Y₂Sc₃N₅ [C2/m, monoclinic], biaxially strained by +3% in the (100) plane
functional: DFT (r2SCAN)
volume: 13.4 Å3/atom

ordered CoGe₀.₆₂₅Si₀.₃₇₅ [R3, rhombohedral], external pressure of 3 GPa
functional: PET-MAD-S 1.6 (machine-learned potential)
volume: 11.2 Å3/atom

SrBiCuS₃ [Cmcm, orthorhombic]
functional: DFT (PBE)
volume: 23.1 Å3/atom

Ta₃Nb₃As₂P₄ [Cm, monoclinic], biaxially strained by -2% in the (001) plane
functional: DFT (PBE)
volume: 16.1 Å3/atom

θ-dinickel silicide [P6₃/mmc, hexagonal], external pressure of 10 GPa
functional: DFT (r2SCAN)
volume: 10.2 Å3/atom
measured: Ni2Si (P63/mmc) at ambient pressure: volume 10.22 Å³/atom (diffraction)

Cd7Pb [P4/mmm]
functional: DFT (PBE)
volume: 23.2 Å3/atom

BaHfH6 [C2/m]
functional: DFT (LDA)
volume: 9.0 Å3/atom

NbTi₃O₈ [P6₃mc, hexagonal]
functional: GFN1-xTB (tight binding)
volume: 10.2 Å3/atom

ordered Cd₀.₅Zn₀.₅O [P3m1, trigonal]
functional: vdW-DF-cx
volume: 13.9 Å3/atom

ordered Ge₀.₅Si₀.₅O₂ [Cmmm, orthorhombic], ε_[100] = +0.5%, uniaxial
functional: MACE-MPA-0 (machine-learned potential)
volume: 8.9 Å3/atom

HfTi₃VN₅ [Cm, monoclinic], biaxially strained by +2% in the (100) plane
functional: DFT (r2SCAN)
volume: 10.1 Å3/atom

CaPb₃ [Pm3̄m, cubic]
functional: DFT (PBE)
volume: 30.5 Å3/atom
measured: volume 29.25 Å³/atom (diffraction)

D03 Ni₃Sn
functional: SCAN
volume: 12.5 Å3/atom
measured: volume 13.37 Å³/atom (diffraction)

Ga3AlN4 [Pmc21], +1.5% uniaxial strain along [100]
functional: PET-OMAD-S (machine-learned potential)
volume: 11.2 Å3/atom

ordered Ge₁.₅Si₀.₅C [P3m1, trigonal], external pressure of 2 GPa
functional: DFT (LDA)
volume: 14.3 Å3/atom

4H-silicon carbide, ε_[0001] = +3%, uniaxial
functional: GFN1-xTB (tight binding)
volume: 11.5 Å3/atom
measured: unstrained SiC (24-layer polytype, R3m): volume 10.37 Å³/atom (diffraction)

Pt₆SiGe₂ [P6̄, hexagonal]
functional: DFT (PBEsol)
volume: 14.9 Å3/atom

LaY2ScO6 [Cm]
functional: DFT (PBE)
volume: 14.2 Å3/atom

HfSnSi₂O₈ [I4̄m2, tetragonal], ε_[001] = -0.5%, uniaxial
functional: MACE-MPA-0 (machine-learned potential)
volume: 11.0 Å3/atom

La₂ScAlO₆ [R3̄, rhombohedral]
functional: SevenNet-l3i5 (machine-learned potential)
volume: 12.3 Å3/atom

ScCd₃Ag₄ [Im3̄m, cubic]
functional: PET-MAD-S 1.6 (machine-learned potential)
volume: 19.0 Å3/atom

IrPtSi₂ [P2₁/m, monoclinic], biaxially strained by +0.5% in the (010) plane
functional: PET-MAD-S 1.6 (machine-learned potential)
volume: 14.8 Å3/atom

ordered Na₀.₅Li₀.₅BF₄ [Amm2, orthorhombic], biaxially strained by -0.5% in the (010) plane
functional: DFT (PBEsol)
volume: 11.3 Å3/atom

Ag₂In₂Sb [Cm, monoclinic]
functional: DFT (PBEsol)
volume: 21.8 Å3/atom

WReO6 [P4/mmm], -0.75% biaxial strain in the (001) plane
functional: DFT (PBE)
volume: 13.5 Å3/atom

ReWS₃Se [P3m1, trigonal]
functional: PBE+D3(BJ)
volume: 18.0 Å3/atom

CuO [P42/mmc], +1.5% biaxial strain in the (001) plane
functional: PET-OMat-S (machine-learned potential)
volume: 11.3 Å3/atom
measured: unstrained CuO (C2/c): volume 9.85 Å³/atom (diffraction)

NaBaGaF₆ [P312, trigonal]
functional: PET-MAD-S 1.6 (machine-learned potential)
volume: 16.1 Å3/atom

HfTi₂N₃ [Immm, orthorhombic]
functional: PET-OMat-S (machine-learned potential)
volume: 10.4 Å3/atom

ordered PbZr₀.₅Ti₀.₅O₃ [P4mm, tetragonal], ε_[110] = +0.5%, uniaxial
functional: CHGNet 0.3.0 (machine-learned potential)
volume: 14.4 Å3/atom

ordered SrZr₀.₅Ti₀.₅O₃ [I4/m, tetragonal]
functional: PBE+U
volume: 13.2 Å3/atom

Pb3SeTe2 [C2/m], Immm order
functional: GFN1-xTB (tight binding)
volume: 28.7 Å3/atom